r²SCAN run on Zr2MoPd (Fm-3m) finished: shear modulus = 64 GPa, Young's modulus = 170 GPa
r²SCAN+rVV10 run on ZnC4H2O4·2H2O (P2_1/c, monoclinic) finished: shear modulus = 23 GPa, Young's modulus = 59 GPa
r²SCAN run on Al2Ta (I4_1/amd, tetragonal) finished: shear modulus = 90 GPa, Young's modulus = 224 GPa
r²SCAN run on HfRhZn (Cmcm, orthorhombic) finished: shear modulus = 69 GPa, Young's modulus = 182 GPa
r²SCAN run on Ti3Al (P63/mmc) finished: shear modulus = 65 GPa, Young's modulus = 166 GPa; vs experiment: shear modulus 59 GPa, Young's modulus 145 GPa (α2)
r²SCAN run on C15Mn5Y12 (P-62m, hexagonal) finished: shear modulus = 75 GPa, Young's modulus = 185 GPa
r²SCAN+rVV10 run on zinc-blende GaN (F-43m) finished: shear modulus = 112 GPa, Young's modulus = 284 GPa; vs experiment: GaN (F-43m): Young's modulus 293 GPa (film, Berkovich nanoindentation); GaN (P63mc): shear modulus 118 GPa
r²SCAN run on ordered Hf0.25Ti0.75 (P6_3/mmc, hexagonal) finished: shear modulus = 53 GPa, Young's modulus = 137 GPa